rock-salt PbS by PBE => unit-cell parameter a 6.007 angstrom, crystallographic density Dx 7.330 g/cm³, mean NN distance 3.004 angstrom, shortest center-to-vertex distance in the S coordination polyhedron 3.004 angstrom, longest center-to-vertex distance in the S coordination polyhedron 3.004 angstrom; vs experiment: a = 5.936 Å (halite, 298 K), density = 7.61 g/cm³ (cubic)
CsCl-type RbBr (#221) by TPSS => volume 37.0 Å3/atom; vs experiment: RbBr (Fm-3m): volume = 40.65 Å³/atom (diffraction)
FeNi (#166) by PBE => volume 11.4 Å3/atom; vs experiment: FeNi (P4/mmm): volume = 11.49 Å³/atom (diffraction)
ordered MnSe₀.₂₅Te₀.₇₅ (#99) by rev-vdW-DF2 => volume 24.9 Å3/atom
Rb₂AuInI₆ (#123) by r2SCAN => N(E) within ~0.2 eV of EF 0.104 states/eV per atom
Tl₄As₃ (#166) by PET-OMat-S (machine-learned potential) => volume 27.6 Å3/atom
MgCdSn2O6 (R3), at 3 GPa by PBE => calculated band gap 1.70 eV
SnSe₂, two-dimensional crystal by PBEsol => electron affinity χ 5.23 eV
ordered AlSe₀.₇₅S₀.₂₅ (#156) by PBE+D3(BJ) => electron effective mass m* 0.76 m0
PdSi (#198), in the CoSi lattice by PBEsol => N(E) within ~0.2 eV of EF 0.304 states/eV per atom
YNbO₄ (#115) by AM05 => formation energy from the elements -2.92 eV atom⁻¹
PbZnTe₂ (#166), P = 1 GPa by r2SCAN => volume 28.2 Å3/atom
TaNb₃V₂N₆ (#156), ε_biax = +1.5% in the (0001) plane, all other strains zero by LDA => N(E) within ~0.4 eV of EF 0.202 states/eV per atom
GeSc₂Se₂Te₂ (#119), +0.8% isotropic strain within the (001) plane by SevenNet-l3i5 (machine-learned potential) => strain energy per atom 1.286 meV atom⁻¹, average of the two in-plane principal stresses (tension taken as positive) 0.939 GPa
Ti₂TaNbRu₄ (#123), +2.4% isotropic strain within the (001) plane by PET-MAD-S 1.6 (machine-learned potential) => volume 15.7 Å3/atom
WMo3Se2Te6 (P3m1), -1.2% biaxial strain in the (0001) plane by r2SCAN+rVV10 => volume 23.9 Å3/atom